crystal	symmetry	method	result	observed
Cs<sub>2</sub>LiAgH<sub>4</sub>	F-43m	HSE06 hybrid DFT	formation energy -0.18 eV/atom	-
Ba3Er4O9	R32	r2SCAN meta-GGA	volume 16.5 Å³ per atom	Ba3Er4O9 (R3): volume 16.76 Å³/atom (diffraction)
TlTi5Te3	Cm	DFT (PBEsol)	formation energy -0.46 eV/atom	-
Fe<sub>3</sub>O<sub>4</sub>	I4<sub>1</sub>/amd	r2SCAN+U	mass density 5.02 g/cc; energy above the convex hull of competing phases 15 meV per atom	Fe3O4 (Fd-3m): density 5.18 g/cm³ (298 K)
AgPO3	I-4m2	DFT (PBE)	mass density 2.16 g/cc; cohesive energy of the solid 4.58 eV/atom	-
ScTi<sub>2</sub>MnRu<sub>4</sub>	I4<sub>1</sub>/amd	r2SCAN meta-GGA	volume 14.6 Å³ per atom	-
TlHg3O2F3	Pc	r2SCAN+rVV10	computed band gap 1.95 eV	-
LaIrI	P4/nmm	r2SCAN+rVV10	total magnetic moment per atom 0.00 μB per atom	-
Heusler MgPd<sub>2</sub>In	-	DFT (PBE)	volume 17.1 Å³ per atom	-
Co<sub>3</sub>GaSnS<sub>2</sub>	R3m	DFT (PBE)	formation energy -0.35 eV/atom	-
Na<sub>2</sub>Cu<sub>2</sub>IrO<sub>6</sub>	C2/m	r2SCAN meta-GGA	volume 11.8 Å³ per atom	-
Hf2TiO6	P21/c	HSE06 hybrid DFT	computed direct gap E<sub>g</sub>^dir 4.98 eV; computed fundamental gap including spin–orbit effects 4.93 eV; energy above the convex hull of competing phases 25 meV per atom	-
AcAgO<sub>2</sub>	R-3m	r2SCAN meta-GGA	mass density 7.18 g/cc; energy above the convex hull of competing phases 45 meV per atom; cohesive energy of the solid 5.33 eV/atom	-
Ca<sub>4</sub>Fe<sub>3</sub>TaO<sub>12</sub>	P-1	r2SCAN+U	mass density 5.18 g/cc; energy above the convex hull of competing phases 8 meV per atom	-
AgCaF5	P-1	r2SCAN meta-GGA	mass loss as F<sub>2</sub> in the first decomposition step 7.8 %	-
LaAlGe	I4<sub>1</sub>md	DFT (PBE)	formation energy -0.71 eV/atom	-
HfSn(PO<sub>4</sub>)<sub>2</sub>	P1	DFT (PBE)	mass density 4.27 g/cc; energy above the convex hull of competing phases -3 meV per atom; cohesive energy of the solid 5.90 eV/atom	-
BeGa<sub>2</sub>Se<sub>4</sub>	I-4	rev-vdW-DF2	formation energy -0.65 eV/atom	-
LiLaOSe	P4/nmm	r2SCANh	computed band gap 3.88 eV	-
SrCu<sub>2</sub>(BO<sub>3</sub>)<sub>2</sub>	I-42m	r2SCAN meta-GGA	site magnetic moment (max.) 0.65 Bohr magnetons; saturation magnetization 0.00 T; energy by which FM order is favored over the best competing order -16 meV per magnetic atom	-
LaNbO4	I41/amd	HSE06 hybrid DFT	computed band gap 5.74 eV	LaNbO4 (C2/c): optical gap 4.35 eV (from a fit that allows for excitons, at an unstated temperature, by diffuse reflectance, on a powder)
SrOsNbO6	P312	r2SCAN meta-GGA	site magnetic moment (max.) 1.39 Bohr magnetons; saturation magnetization 0.00 T; energy by which FM order is favored over the best competing order -8 meV per magnetic atom	-
CsBa2Cr2F11	I4/mmm	r2SCAN+U	mass density 4.34 g/cc	-
K<sub>3</sub>InAs<sub>2</sub>	Ibam	r2SCAN+rVV10	volume 32.9 Å³ per atom	-